Calculated properties

Crystal  Symmetry  Case  measured  Theory  Work function [eV]
NZr6(11-21) slab  P-31m, No. 162  -  -  r2SCAN+rVV10  3.9
Zr3Ti2Al3  P63/mcm  (10-12) surface  -  DFT-r2SCAN  4.1
In4Mn5Pd10Sb(0001) slab  R-3m, No. 166  -  -  DFT-r2SCAN  4.8
Hf3Re  Immm  (001) surface  -  DFT-PBEsol  2.9
beta-tantalum(100) slab  P4_2/mnm, No. 136  -  Ta (Im-3m): work function = 4.1 eV (single crystal, (100) face, value recommended in a review of measurements)  DFT-r2SCAN  3.9
PrPt2Zn4(211) slab  P4_2/mnm, No. 136  -  -  DFT-r2SCAN  4.0
Co7Ir3  Amm2  (110) surface  -  DFT-r2SCAN  4.7
Ta2Cu  I4/mcm  (321) surface  -  DFT-r2SCAN  4.2
C3Ta2V2(31-1) slab  C2/m, No. 12  -  -  DFT-r2SCAN  3.9
Nb2NiSi2  Immm  (110) surface, no spin  -  DFT-r2SCAN  4.7
Pr3Cu4Si4  Immm  (114) surface  -  DFT-r2SCAN  3.6
ThIr  Cmcm  (111) surface  -  DFT-r2SCAN  3.4
ZnZr2(110) slab  I4/mmm, No. 139  -  -  DFT-r2SCAN  4.1
delta′-NbN  P63/mmc  (20-21) surface  NbN (phase not stated): work function = 3.92 eV  DFT-r2SCAN  3.7
LiRu2W(331) slab  Fm-3m, No. 225  -  -  DFT-r2SCAN  4.0
LiMg2Ag2  Cmcm  (101) surface  -  DFT-r2SCAN  3.4